Computed values

With AM05, we obtain for Co<sub>6</sub>PtNi<sub>2</sub> (P-3m1) a net magnetic moment μ of 1.3 μ_B/atom. With GAM, we obtain for HfFeBC (P4/nmm) (remark: not the ground state) a net magnetic moment μ of 0.4 μ_B/atom. Calculations on MnAuNiAl (Pmmm) (lattice parameters set to MnRhNiAl values) with r2SCAN yield a net magnetic moment μ of 1.1 μ_B/atom. With PBEsol, we obtain for NbCo<sub>5</sub>PtAl (Amm2) a net magnetic moment μ of 0.5 μ_B/atom. With LDA, we obtain for Ni3In (P63/mmc) (at 16 GPa) a net magnetic moment μ of 0.1 μ_B/atom. With LDA, we obtain for CrAu<sub>2</sub> (I4/mmm) (uniaxial [001] strain of +2.4%) a net magnetic moment μ of 0.0 μ_B/atom. With SCAN, we obtain for NaVS2 (R3m) (remark: not the ground state) a net magnetic moment μ of 0.5 μ_B/atom. Calculations on ReFe<sub>2</sub>Al (F-43m) with r2SCAN yield a net magnetic moment μ of 1.2 μ_B/atom. Calculations on Cr<sub>2</sub>Pt<sub>9</sub>Cu (I4/mmm) (ordered I4/mmm structure with 56% unlike-atom pairs) with PBEsol yield a net magnetic moment μ of 0.4 μ_B/atom. With LDA, we obtain for Fe1 Ge2 Mn1 Zr1 (I4̄m2, no. 119) (pressurized to 6 GPa) a net magnetic moment μ of 0.7 μ_B/atom. With PBEsol, we obtain for USb<sub>2</sub> (Pnma) a net magnetic moment μ of 0.7 μ_B/atom. Calculations on PbMn<sub>2</sub>SeTe<sub>2</sub> (P3m1) with r2SCAN (remark: not the ground state) yield a net magnetic moment μ of 1.7 μ_B/atom. Calculations on Ni<sub>8</sub>N (Fm-3m) (uniaxial [001] strain of +1%) with PBEsol yield a net magnetic moment μ of 0.3 μ_B/atom. With r2SCAN, we obtain for TaVPd<sub>10</sub> (C2/m) a net magnetic moment μ of 0.2 μ_B/atom. With PBEsol, we obtain for Ag<sub>3</sub>Ni<sub>3</sub>Al (R3m) a net magnetic moment μ of 0.0 μ_B/atom. With r2SCAN, we obtain for Fe<sub>3</sub>Pd<sub>5</sub> (Cmmm) (AFM stacking of FM (100) layers) a net magnetic moment μ of 0.0 μ_B/atom. With PBEsol, we obtain for MnGaAl3 (Imma) (spins ferromagnetic) a net magnetic moment μ of 0.1 μ_B/atom. Calculations on Na<sub>2</sub>MnSnTe<sub>4</sub> (P-4) with PBEsol yield a net magnetic moment μ of 0.0 μ_B/atom. With HSE06, we obtain for Cd<sub>4</sub>MnS<sub>4</sub>Se (I-4) (AFM stacking of FM (001) layers) a net magnetic moment μ of 0.0 μ_B/atom. With PBEsol, we obtain for an ultrathin sheet of NpSeO<sub>5</sub> a net magnetic moment μ of 0.1 μ_B/atom. Calculations on Mg<sub>2</sub>Fe<sub>3</sub>Ga (R-3m) with MS-PBEl yield a net magnetic moment μ of 1.1 μ_B/atom. Calculations on Pd8Mn (I4/mmm) (spins alternating (001) planes) with r2SCAN yield a net magnetic moment μ of 0.0 μ_B/atom. Calculations on Cr2Pd3Pt5 (Pm) (spins ferromagnetic) with r²SCAN+rVV10 yield a net magnetic moment μ of 0.6 μ_B/atom. Calculations on LaCrO₃ (R3̄c, no. 167) (+3% isotropic strain within the (101̄0) plane) with PBEsol yield a net magnetic moment μ of 0.0 μ_B/atom. With WC, we obtain for CrPt7 (I4/mmm) (+3% uniaxial strain along [001]) a net magnetic moment μ of 0.3 μ_B/atom. With v2-sregTM, we obtain for Mn<sub>4</sub>NiAl<sub>5</sub> (P4/mmm) (+2% (100) biaxial strain) a net magnetic moment μ of 1.0 μ_B/atom. When unstrained Ni0.2Mn0.8Al (alloy, Pm-3m) is measured, the saturation moment per atom is 0.62 μB (4 K, vibrating sample magnetometry). Calculations on URh2Si2 (I4/mmm) (+3.6% biaxial strain in the (110) plane) with HSE06 yield a net magnetic moment μ of 0.0 μ_B/atom. Calculations on Am2O2BrCl (P4mm) (+3% biaxial strain in the (100) plane) with PBEsol yield a net magnetic moment μ of 2.0 μ_B/atom. With PBEsol, we obtain for Er<sub>3</sub>PbB (Pm-3m) a net magnetic moment μ of 1.6 μ_B/atom. With r²SCAN+SOC, we obtain for TiRhCoTl (F-43m) a net magnetic moment μ of 0.3 μ_B/atom. Calculations on Na<sub>2</sub>IrF<sub>6</sub> (P-31m) with SOGGA yield a net magnetic moment μ of 0.1 μ_B/atom. Calculations on Cr<sub>2</sub>AlInSe<sub>6</sub> (Cm) (AFM stacking of FM (001) layers) with HSE06 yield a net magnetic moment μ of 0.0 μ_B/atom.